Simulation summary

rev-vdW-DF2 predicts that rhombohedral AlGeS (R-3m) has a density of 3.258 g/cm³, a mean distance to the nearest neighbour of 2.377 Å, a lattice constant a of 3.775 Å, a lattice constant c of 32.63 Å and a mean distance from the S site to its 3 nearest neighbours of 2.376 Å.
r2SCAN+D3(BJ) gives monoclinic C4O6 (P21/c) a lowest optical phonon at the zone centre (negative if imaginary) of -165.4 cm⁻¹.
MACE-MPA-0 (machine-learned potential) predicts that rhombohedral CsCu4P3 (R-3m) has a lowest optical phonon at the zone centre (negative if imaginary) of 44.98 cm⁻¹.
DFT (r2SCAN) predicts that cubic CoPd7 (Fm-3m) has a density of states within about 0.2 eV of the Fermi level of 0.928 states/eV per atom, a spin polarisation near the Fermi level of -60.61 % and a largest spin moment on one atom of 2.394 μB.
DFT (PBEsol) predicts that orthorhombic ordered In0.25Al0.75P0.75As0.25 (Pmm2) (+1.5% biaxial (001) strain at constant perpendicular cell length) has an energy relative to the unstrained cell of 5.285 meV/atom and a mean in-plane stress, positive in tension of 2.467 GPa.
LDA+SOC gives cubic LiScRhSb (F-43m) a calculated smallest direct gap of 1.161 eV.
hybrid DFT (HSE06) predicts that tetragonal TaMnRu2 (P4/mmm) has a lowest optical phonon at the zone centre (negative if imaginary) of 130.9 cm⁻¹.
WC predicts that monoclinic ZrTaTi2Si4 (Pm) has a density of states within about 0.2 eV of the Fermi level of 0.462 states/eV per atom.
evGW0@PBEsol gives HfS2 (R-3m) (-0.5% uniaxial strain along [0001]) (remark: doubtful: the step to a band edge, which was taken from another method's bands, may not hold here) a calculated band gap of 2.01 eV. As measured, unstrained HfS2 (P-3m1) has a band gap of 1.9 eV.
DFT (LDA) predicts that orthorhombic HZnOF (Pnma) has a volume of 9.0 Å³ per atom. Experimentally, it has a volume of 9.38 Å³/atom (diffraction).
HSE12s predicts that rhombohedral LaAuGe2 (R-3m) has a density of states within about 0.2 eV of the Fermi level of 0.198 states/eV per atom, a mean Fermi velocity of 5.913 10⁵ m/s, a shear modulus (Hill average) of 29.25 GPa, a Young's modulus (Hill average) of 79.02 GPa, an elastic constant C11 of 150.9 GPa and an elastic constant C12 of 69.33 GPa.
DFT (LDA) gives monoclinic La4S2TeSeH4 (C2/m) (remark: doubtful: it includes the strain energy of another functional's geometry) an energy of mixing from La2STeH2 and La2SSeH2 in the P-3m1 structure of 11.21 meV/atom.